Computed values

SevenNet-l3i5 (machine-learned potential) gives Pb<sub>5</sub>SSe<sub>3</sub>Te (R3m) a compression modulus of 45 GPa.
GGA-PBEsol predicts that vacancy-ordered double perovskite Rb2SnCl6 (Fm-3m) has a lowest optical-branch frequency at the BZ center (negative for an imaginary mode) of 18.77 cm^-1, a mean high-frequency relative permittivity of 2.964, a static refractive index n(0) averaged over directions of 1.722 and a n<sub>e</sub> − n<sub>o</sub> of 0.000. When it is measured, the refractive index is 1.665 (powder, at 589 nm, grain immersion in white light).
rVV10 predicts that 3R-WS2 (R3m) (-0.8% uniaxial strain along [1-100]) (remark: without LO-TO splitting) has an ω<sub>max</sub>(Γ) of 414 cm^-1. When WS2 (P63/mmc) is measured, the highest zone-centre phonon is 438 cm⁻¹ (at 300 K, by infrared reflectance, on a pressed pellet).
r2SCAN+SOC predicts that MnP-type WP (Pnma) has a DOS near E<sub>F</sub> (about ±0.2 eV) of 0.372 states/eV per atom.
HSE06 hybrid DFT predicts that the Mn-Pb compound Mn<sub>3</sub>Pb (P4mm) (in the unit cell of Mn<sub>3</sub>Sn) has a magnetization M of 0.0 μ_B/atom.
DFT-LDA predicts that AlBP2 (Pmn21) (+0.8% uniaxial strain along [001]) has an E<sub>strained</sub> − E<sub>unstrained</sub> of 0.640 meV/atom and an axial stress under uniaxial loading (tensile positive) of 1.708 GPa.
r2SCAN+SOC predicts that Cs2AcLaS4 (P2/m) (remark: doubtful) has a conduction-band effective mass of 0.57 m0.
HSE06 hybrid DFT predicts that Ti4IrAu (P4/mmm) (on the lattice of Ti4IrCu) has a calculated band gap of 0.0 eV.